Crystal; Symmetry; Case; Functional; Remark; Result; measured
TiSnO4; Cmmm; on the lattice of HfSnO4; HSE; -; calculated lowest direct bandgap 2.971 eV; -
SrHOI; P63mc; -2% biaxial strain in the (0001) plane; N12-SX; -; calculated lowest direct bandgap 4.609 eV; -
NaKHgTe; F-43m; -; MS-B86bl; -; calculated lowest direct bandgap 1.713 eV; -
Zn5S2SeTe2; Cm; +1% biaxial strain in the (001) plane; GW (G₀W₀@r²SCAN); -; calculated lowest direct bandgap 2.260 eV; -
SnSi2Ge3; P3m1; -1% biaxial strain in the (0001) plane; MS0; doubtful: the gap is so narrow that the bands may be crossed or inverted; calculated lowest direct bandgap 0.056 eV; -
BSe; Fmm2; -; HSE06+D3; -; calculated lowest direct bandgap 4.076 eV; -
CsCaP; P-62m; -; r²SCAN; doubtful: the gap is so narrow that the bands may be crossed or inverted; calculated lowest direct bandgap 0.185 eV; -
SnGeSi6; P-42m; -; GGA-PBEsol; doubtful: the gap is so narrow that the bands may be crossed or inverted; calculated lowest direct bandgap 0.020 eV; -
NaAlSe2; C2/c; -0.8% biaxial strain in the (001) plane; HISS; -; calculated lowest direct bandgap 4.074 eV; -
Al6P3SbAs2; Cm; on the lattice of Ga6P3SbAs2; HSE; -; calculated lowest direct bandgap 1.809 eV; -
Mg4Zn3O7; I4/mmm; -4.5% biaxial strain in the (001) plane, other dimensions held; HSE; -; calculated lowest direct bandgap 5.199 eV; -
Ba3GeO; Imma; -; r²SCAN; -; calculated lowest direct bandgap 0.235 eV; Ba3GeO (Pnma): optical gap = 0.58 eV (at an unstated temperature, by diffuse reflectance, on a polycrystal)
BeZnSi2As4; I-4; -; GGA-PBEsol; -; calculated lowest direct bandgap 1.036 eV; -
Ca4AsP11; P1; -; GW (G₀W₀@PBE); -; calculated lowest direct bandgap 1.986 eV; -
In2BP3; I-4m2; +1.5% uniaxial strain along [001]; HSE; -; calculated lowest direct bandgap 1.100 eV; -
K2TaBiO6; Fm-3m; -; HSE; -; calculated lowest direct bandgap 2.122 eV; -
2H-WS2; P63/mmc; -3% uniaxial strain along [1-100]; HSE06+D3(BJ); -; calculated lowest direct bandgap 2.418 eV; WS2 (P63/mmc): smallest direct gap = 1.97 eV (roughly, as the A exciton's energy, at an unstated temperature, by spectroscopic ellipsometry, on exfoliated multilayer flakes)
As2Se3; C2/m; -3% uniaxial strain along [100]; HSE06+D3(BJ); -; "calculated lowest direct bandgap 0.975 eV; strain energy Es 4.019 meV/atom; applied uniaxial stress (σ > 0 for tension) -2.122 GPa"; unstrained As2Se3 (phase not stated): smallest direct gap = 2.0 eV (single crystal, 300 K, optical absorption)
Sr2GeO4; P21/m; -; vdW-DF3-opt1; -; calculated lowest direct bandgap 3.667 eV; -
Sb3GaS3Se3; R3; on the lattice of In3GaS3Se3; HSE12s; -; calculated lowest direct bandgap 1.626 eV; -
InTe; Fmm2; -; HSE06+D3(BJ); -; calculated lowest direct bandgap 1.073 eV; InTe (tetragonal TlSe-type, I4/mcm): band gap = 0.4 eV (77 K, scanning tunnelling spectroscopy)
Na2HgSiS3Se; Cm; on the lattice of Ag2HgSiS3Se; HSE; -; calculated lowest direct bandgap 2.592 eV; -
YVO4; I41/amd; -; DFT-LDA; -; calculated lowest direct bandgap 2.837 eV; band gap = 3.8 eV (zircon, single crystal, optical absorption and reflectance)
BaCaTe2; R3m; -; B3LYP; -; calculated lowest direct bandgap 3.236 eV; -